Calculated properties

| compound | space group | system | theory | remark | workfunction [eV] | expt. |
|---|---|---|---|---|---|---|
| niobium disilicide (NbSi$_2$) | P6$_4$22 | (0001) surface | optB88-vdW//rev-vdW-DF2 | not checked against measurements | 4.30 | NbSi2 (P6222): work function 4.2 eV |
| Au-alloyed Ir(111), with a top-layer Au fraction of 0.25 | - | - | PBEsol | the added element's arrangement is assumed | 5.54 | - |
| Ru-alloyed W(110), with a top-layer Ru fraction of 0.25 | - | - | RPBE | the added element's arrangement is assumed | 4.60 | - |
| nickel monoaluminide (NiAl) | Pm$\bar{3}$m | (2 2 $\bar{1}$)-oriented surface, vicinal of (110), no reconstruction, 2nd-lowest-energy step termination at mid-range μ in PBEsol, lowest CN = 7 (Ni), Al step excess of −0.5 atoms per period over bulk and terrace contributions | RPBE on rescaled PBEsol geometries | not checked against measurements | 4.47 | - |
| copper (Cu) | Fm$\bar{3}$m | (6 5 0) surface, vicinal to (110), no surface reconstruction | r2SCAN+rVV10 on rescaled PBEsol geometries | not checked against measurements | 4.46 | Cu (Fm-3m): work function 4.5 eV (approximate value) |
| In-alloyed Rh(111), with a top-layer In fraction of 0.25 | - | - | r2SCAN+rVV10 | the slab's magnetism may be an artefact; the added element's arrangement is assumed | 4.85 | - |
| pentatitanium trisilicide (Ti$_5$Si$_3$) | P6$_3$/mcm | (10$\bar{1}$1) surface, outer planes as cut: Ti/Si/Ti2/Si at depths of 0.0/0.1/0.7/1.2 Å | optB88-vdW//rev-vdW-DF2 | not checked against measurements | 3.90 | Ti5Si3 (P63/mcm): work function 3.71 eV |
| titanium nitride (TiN) | Fm$\bar{3}$m | (3 0 1) surface, vicinal to (100), no surface reconstruction | PBEsol | not checked against measurements | 3.00 | TiN (Fm-3m): work function 4.5 eV |
| niobium trialuminide (NbAl$_3$) | I4/mmm | (2 1 3) surface, outer planes as cut: Nb/Al/Al/Al at depths of 0.0/0.4/0.7/1.1 Å, axes: 3.8 × 3.8 × 8.6 Å | optB88-vdW//rev-vdW-DF2 | not checked against measurements | 4.02 | - |
| pseudomorphic Pd monolayer on Ru(0001) | - | - | r2SCAN+rVV10 | the added element's arrangement is assumed | 5.10 | - |
| molybdenum (Mo) | Im$\bar{3}$m | (2 1 1) surface, 15.4 Å thick slab, relaxed (1×1) surface, cleaved between atomic layers 1.29 Å apart | r²SCAN | - | 4.08 | work function 4.6 eV (bcc, single crystal, (211) face, clean surface, relative to the tip's average work function, probe-hole field emission microscopy) |
| H_fcc/Co(0001) at θ_H = 1 | - | - | RPBE on r2SCAN+rVV10 geometries | - | 4.71 | - |
| palladium silicide (Pd$_2$Si) | P$\bar{6}$2m | (10$\bar{1}$0) surface, outer planes as cut: Pd/Pd/Si/Pd at depths of 0.0/1.2/1.5/1.9 Å | optB88-vdW//rev-vdW-DF2 | not checked against measurements | 4.84 | Pd2Si (P-62m): work function 5.1 eV (approximate mid-value of reported values) |
| molybdenum disilicide (MoSi$_2$) | I4/mmm | (1 0 3) surface, axes: 3.2 × 3.2 × 7.9 Å | optB88-vdW//rev-vdW-DF2 | not checked against measurements | 4.77 | MoSi2 (I4/mmm): work function 4.5 eV |
| hafnium monosilicide (HfSi) | Pnma | (1 1 1) surface, outer planes as cut: Si/Hf/Hf/Si at depths of 0.0/0.3/0.6/0.9 Å, axes: 6.9 × 3.8 × 5.2 Å | r2SCAN+rVV10//rev-vdW-DF2 | not checked against measurements | 4.12 | - |
| Rh2Si | Pnma | (100) surface, outer planes as cut: Rh/Rh/Si/Si at depths of 0.0/0.7/1.1/1.4 Å, axes: 5.5 × 3.9 × 7.4 Å | RPBE//rev-vdW-DF2 | not checked against measurements | 4.32 | - |
| iridium monosilicide (IrSi) | Pnma | (0 0 1) surface, outer planes as cut: Ir/Ir/Si/Si at depths of 0.0/0.6/1.4/2.3 Å, axes: 5.6 × 3.3 × 6.3 Å | optB88-vdW//rev-vdW-DF2 | not checked against measurements | 5.10 | IrSi (Pnma): work function 5.08 eV (photoemission in UHV) |
| platinum silicide (PtSi) | Pnma | (1 1 1) surface, outer planes as cut: Si/Pt/Si/Si at depths of 0.0/0.3/0.4/0.5 Å, axes: 5.7 × 3.6 × 6.0 Å | rev-vdW-DF2 | not checked against measurements | 4.99 | PtSi (Pnma): work function 5.4 eV (300 K) |
| PdAl | P2$_1$3 | (1 1 0) surface, outer planes as cut: Pd/AlPd/Al/Al at depths of 0.0/0.7/1.4/1.8 Å | r2SCAN+rVV10//rev-vdW-DF2 | not checked against measurements | 4.63 | - |
| Ni2Si | Pnma | (100) surface, outer planes as cut: Ni/Ni/Ni/Ni at depths of 0.0/0.6/1.1/1.7 Å, axes: 5.0 × 3.7 × 7.0 Å | rev-vdW-DF2 | not checked against measurements | 4.78 | Ni2Si (Pnma): work function 4.9 eV |
| CuAl | C2/m | (1 1 1) surface, outer planes as cut: Al2/Cu/AlCu/Cu at depths of 0.0/0.8/1.1/1.4 Å, axes: 12.1 × 4.1 × 6.9 Å | r2SCAN+rVV10//rev-vdW-DF2 | not checked against measurements | 4.49 | - |
| rhodium silicide (RhSi) | Pnma | (1 0 0) surface, outer planes as cut: Si/Rh2/Si/Si at depths of 0.0/1.0/2.1/2.8 Å, axes: 5.6 × 3.1 × 6.4 Å | rev-vdW-DF2 | not checked against measurements | 5.01 | - |
| TaSi2 | P6422 | (10-12) surface, outer planes as cut: Ta/Ta/Si/Si at depths of 0.0/0.4/0.5/0.8 Å | rev-vdW-DF2 | not checked against measurements; the surface reconstructs far from this termination | 4.29 | TaSi2 (P6422): work function 4.75 eV |
| scandium monosilicide (ScSi) | Cmcm | (1 3 0) surface, outer planes as cut: Sc/Sc/Si/Si at depths of 0.0/0.4/0.8/2.1 Å, axes: 4.0 × 9.9 × 3.7 Å | optB88-vdW//rev-vdW-DF2 | not checked against measurements | 3.61 | - |